First-principles data

Compound & Space group & System & Method & Result & experiment \\
\hline
antifluorite dipotassium telluride & - & - & DFT-LDA & computed band-gap energy 2.03 eV & - \\
NiAs-type NiBi & P63/mmc & - & DFT (PBEsol) & bulk modulus K 106 GPa & - \\
Al$_4$AsP$_3$ & P$\bar{4}$m2 & - & DFT (PBE) & mean atomic volume 21.6 A^3/atom & - \\
NiSbY & F$\bar{4}$3m & ε = +3% along [001], all other strain components zero & PET-OMat-S (machine-learned potential) & E$_{strained}$ − E$_{unstrained}$ 10.51 meV/atom; uniaxial stress (tension positive) 4.974 GPa & - \\
Mo2CSi & Pmm2 & - & r2SCAN meta-GGA & mean atomic volume 12.8 A^3/atom & - \\
TiMo2 & I4/mmm & - & PET-OMat-S (machine-learned potential) & mean atomic volume 15.8 A^3/atom & - \\
Al$_2$GaPSb$_2$ & P3m1 & - & DFT-LDA & mean atomic volume 25.2 A^3/atom & - \\
B1 lanthanum monophosphide & - & - & DFT-LDA & mean density of states in a window of roughly ±0.2 eV centred on E$_F$ 0.139 states/eV per atom; Hill shear modulus 47.69 GPa; isotropic Young's modulus in the Voigt–Reuss–Hill (VRH) scheme 119.8 GPa; elastic stiffness c11 191.8 GPa; elastic stiffness c12 27.16 GPa; elastic stiffness c44 32.54 GPa & - \\
scheelite-type barium molybdate(VI) & I4$_1$/a & - & DFT-LDA & enthalpy of formation -2.83 eV per atom & formation enthalpy = -373.8 kcal/mol (298 K) \\
HfWMoC3 & P3m1 & - & revPBE & computed band-gap energy 0.00 eV & - \\
zinc-blende ZnS & F-43m & at 10 GPa & DFT (PBEsol) & elastic stiffness c44 46.57 GPa; Voigt-Reuss-Hill Poisson ratio ν$_{VRH}$ 0.381; v$_L$ (polycrystal) 5.934 km/s; v$_t$ (polycrystal) 2.606 km/s; Debye temperature derived from elastic moduli 338.4 K & ZnS (F-43m) at ambient pressure: longitudinal speed of sound = 5.398 km/s (295 K, Voigt-Reuss-Hill average of measured elastic constants); ZnS (cubic ZnS structure, F-43m) at ambient pressure: C44 = 46.2 GPa; ZnS (sphalerite, F-43m) at ambient pressure: Poisson's ratio = 0.29 (CVD material), transverse speed of sound = 2.56 km/s; ZnS (zincblende, F-43m) at ambient pressure: Debye temperature = 315 K \\
gamma titanium monoaluminide & - & at 15 GPa & DFT (PBEsol) & in-plane ρ$_0$ × λ (⊥ c) 7.225 10⁻¹⁶ Ω m²; bulk resistivity × MFP, c direction 9.450 10⁻¹⁶ Ω m² & - \\